Computed values

Calculations on monoclinic N₃Sc₂Y (C2/m) (-0.75% uniaxial strain along [010]) with PET-OMat-S (machine-learned potential) yield a V/N of 12.5 Å3/atom. Calculations on B2 NiAl (Pm-3m) with DFT (PBE) yield a V/N of 12.1 Å3/atom. In the lab, NiAl (Pm-3m) shows a volume of 11.96 Å³/atom (diffraction). With SevenNet-0 (machine-learned potential), we obtain for WTaIrPt (Pmm2) a V/N of 15.9 Å3/atom. Calculations on InAlN2 (P3m1) with LAK yield a V/N of 13.3 Å3/atom. With PBE+D3, we obtain for orthorhombic O₂Si (Ima2) (at 8 GPa) a V/N of 11.9 Å3/atom. Measurements on O2Si (P3221) at ambient pressure find a volume of 12.55 Å³/atom (diffraction). With DFT (r2SCAN), we obtain for cubic O₄SiSn (F4̄3m) a V/N of 22.3 Å3/atom. With PET-OMat-S (machine-learned potential), we obtain for trigonal CMnSV (P3m1) (-1.2% biaxial strain in the (0001) plane) a V/N of 11.1 Å3/atom. With SevenNet-l3i5+D3(BJ) (machine-learned potential), we obtain for LiAg7O4 (C2/m) (+1.5% biaxial strain in the (100) plane) (remark: doubtful: it relaxed to a cell whose proportions differ from the given one's by over 8%) a V/N of 17.2 Å3/atom. Calculations on rhombohedral In₃Pt₂Sn (R3m) with PET-MAD-S 1.6 (machine-learned potential) yield a V/N of 22.0 Å3/atom. Calculations on beta-Ga2O3 (C2/m) (-2% biaxial strain in the (100) plane) with PET-OMAD-S (machine-learned potential) yield a V/N of 10.4 Å3/atom. In the lab, unstrained Ga2O3 (C2/m) shows a volume of 10.44 Å³/atom (273 K, diffraction). Calculations on InGaN2 (P3m1) (-1.2% uniaxial strain along [0001]) with GFN1-xTB (tight binding) yield a V/N of 14.9 Å3/atom. Calculations on Hg2SeTe (P2) with SevenNet-l3i5 (machine-learned potential) yield a V/N of 31.6 Å3/atom. Calculations on tetragonal S₃W (P4̄2₁m) with DFT (PBE) yield a V/N of 38.5 Å3/atom. Calculations on rhombohedral BiSbV₃ (R3̄m) with DFT (r2SCAN) yield a V/N of 18.3 Å3/atom. Calculations on cubic perovskite KNbO₃ (-2.25% biaxial strain in the (110) plane) with SevenNet-0+D3(BJ) (machine-learned potential) yield a V/N of 12.8 Å3/atom. Experimentally, unstrained KNbO3 (P4mm) has a volume of 12.98 Å³/atom (diffraction). Calculations on Hf3ZrO8 (P-4m2) (+1% biaxial strain in the (100) plane) with PET-MAD-S 1.6 (machine-learned potential) yield a V/N of 11.3 Å3/atom.